Crystal & Symmetry & Case & expt. & Functional & Remark & Highest optical phonon frequency at Γ [cm^-1] \\
\hline
GeSi₅C₆ & P3m1, no. 156 & - & - & PBEsol & without LO-TO splitting & 920 \\
LaScO₃ & P3m1, no. 156 & - & - & MACE-MPA-0+D3(BJ) (machine-learned potential) & without LO-TO splitting & 566 \\
NbSe₂ & - & 2D sheet & - & PBEsol & without LO-TO splitting & 306 \\
Sn₂S₂SeTe & P3m1, no. 156 & - & - & rVV10 & without LO-TO splitting & 283 \\
LiFe₂CuO₆ & R32, no. 155 & - & - & MACE-MPA-0 (machine-learned potential) & not the ground state; without LO-TO splitting & 497 \\
Cs₂HfMgBr₆ & P3̄m1, no. 164 & - & - & PET-OMat-S (machine-learned potential) & without LO-TO splitting & 248 \\
MoSi2-type Au2Al & I4/mmm & -3% uniaxial strain along [001], other dimensions held & - & EAM (force field) & without LO-TO splitting & 244 \\
wurtzite InP & P63mc & -2% biaxial strain in the (0001) plane & unstrained InP (zinc blende, F-43m): highest zone-centre phonon = 302 cm⁻¹ (confocal micro-Raman) & GFN1-xTB (tight binding) & without LO-TO splitting & 351 \\
WC-type VN & P6̄m2, no. 187 & uniaxial strain ∥ [11̄00]: +3%, transverse dimensions constant & - & GFN1-xTB (tight binding) & without LO-TO splitting & 392 \\
SnGeS₂ & Pmc2₁, no. 26 & - & - & rev-vdW-DF2 & without LO-TO splitting & 302 \\
trigonal Te & - & -0.8% (0001) biaxial strain & unstrained Te (P3121): highest zone-centre phonon = 141.2 cm⁻¹ (powder, Raman) & rev-vdW-DF2 & without LO-TO splitting & 124 \\
Ba2Mn2As2O & P63/mmc & - & - & PBEsol & not the ground state; without LO-TO splitting & 394 \\